{"formula": "MgPdS", "sg": "F-43m", "xc": "DFT (r2SCAN)", "calculated band-gap energy [eV]": 0.00}
{"formula": "GaLiSiTeSe3", "sg": "P1", "xc": "hybrid DFT (HSE06)", "calculated band-gap energy [eV]": 2.91}
{"formula": "Sr10AgO26P6", "sg": "P-3", "xc": "hybrid DFT (HSE06)", "calculated band-gap energy [eV]": 1.43}
{"formula": "Th3Sr3F16", "sg": "P31m", "xc": "DD-r2SCANH with spin-orbit coupling", "calculated band-gap energy [eV]": 3.94}
{"formula": "LaTa2VO9", "sg": "P21", "xc": "hybrid DFT (HSE06)", "calculated band-gap energy [eV]": 3.74}
{"formula": "Al5CuO8", "sg": "F-43m", "xc": "HSE06 with spin-orbit coupling", "calculated band-gap energy [eV]": 2.66}
{"formula": "Ba4Fe4MoO32S7", "sg": "P1", "xc": "r2SCAN+U", "calculated band-gap energy [eV]": 2.48}
{"formula": "InBiS3", "sg": "Pnma", "xc": "hybrid DFT (HSE06)", "calculated band-gap energy [eV]": 2.21, "lab value": "InBiS3 (Pnma): band gap 1.3 eV (film, 500 nm, optical absorption)"}
{"formula": "NaGa(PO4)F", "sg": "C2/c", "xc": "hybrid DFT (HSE06)", "calculated band-gap energy [eV]": 6.33}
{"formula": "PtFe3B2", "sg": "P-1", "xc": "DFT (r2SCAN)", "calculated band-gap energy [eV]": 0.00}
{"formula": "Mg2Pt3O10H4", "sg": "R-3", "xc": "hybrid DFT (HSE06)", "calculated band-gap energy [eV]": 3.47}
{"formula": "In2TeSe", "sg": "R3m", "xc": "hybrid DFT (HSE06)", "calculated band-gap energy [eV]": 0.94}
{"formula": "Ga11ZnCd11Ag12GdTe36", "sg": "Cm", "xc": "hybrid DFT (HSE06)", "calculated band-gap energy [eV]": 0.79}
{"formula": "ZrHfScLiS6", "sg": "C2", "xc": "DD-r2SCANH with spin-orbit coupling", "calculated band-gap energy [eV]": 2.24}
{"formula": "ordered In0.25Ga0.75BO3", "sg": "R32", "xc": "G0W0 with spin-orbit coupling", "calculated band-gap energy [eV]": 5.38}
{"formula": "AlNiIO6", "sg": "P42nm", "xc": "DFT (r2SCAN)", "calculated band-gap energy [eV]": 1.48}
{"formula": "Mg4Sr3ON4", "sg": "C2/m", "xc": "hybrid DFT (HSE06)", "calculated band-gap energy [eV]": 2.95}
{"formula": "CoGe", "sg": "Pnma", "xc": "hybrid DFT (HSE06)", "calculated band-gap energy [eV]": 1.15, "lab value": "CoGe (P213): band gap 0 eV (metallic, no gap)"}
{"formula": "GeSi11C12", "sg": "Pmc21", "xc": "hybrid DFT (HSE06)", "calculated band-gap energy [eV]": 2.95}
{"formula": "disodium calcium diphosphate (Na2CaP2O7)", "sg": "P-1", "xc": "an optimally tuned hybrid", "calculated band-gap energy [eV]": 9.15}
{"formula": "CuBS2", "sg": "P21/c", "xc": "hybrid DFT (HSE06)", "calculated band-gap energy [eV]": 1.76, "lab value": "CuBS2 (I-42d): band gap 3.61 eV (powder, UV-Vis diffuse reflectance)"}
{"formula": "PaLa3O7", "sg": "Cmcm", "xc": "hybrid DFT (HSE06)", "calculated band-gap energy [eV]": 4.59}
{"formula": "Mg16Sb8N23F", "sg": "P1", "xc": "r2SCANh", "calculated band-gap energy [eV]": 2.37}
{"formula": "Sn2GeO4", "sg": "P42/mbc", "xc": "hybrid DFT (HSE06)", "calculated band-gap energy [eV]": 2.24}